First-principles data

Ba3 Ni1 O9 Ta2 (P-3m1) / r2SCAN+U, at 300 K with vibrations / vibrationally corrected r²SCAN+U equilibrium volume at 300 K 13.76 Å³/atom; vs measured: volume 13.53 Å³/atom (diffraction)
Br8 Mn3 Rb2 (R-3m) / r2SCAN+U+rVV10, at 300 K with vibrations / vibrationally corrected r²SCAN+U equilibrium volume at 300 K 33.48 Å³/atom
Ca1 Cu3 O4 (Pm-3n) / r2SCAN+U, at 300 K with vibrations / vibrationally corrected r²SCAN+U equilibrium volume at 300 K 10.85 Å³/atom
garnet-type Mn3Cr2Ge3O12 / r2SCAN+U, at 300 K with vibrations / vibrationally corrected r²SCAN+U equilibrium volume at 300 K 11.08 Å³/atom; vs measured: volume 10.80 Å³/atom (293 K, diffraction)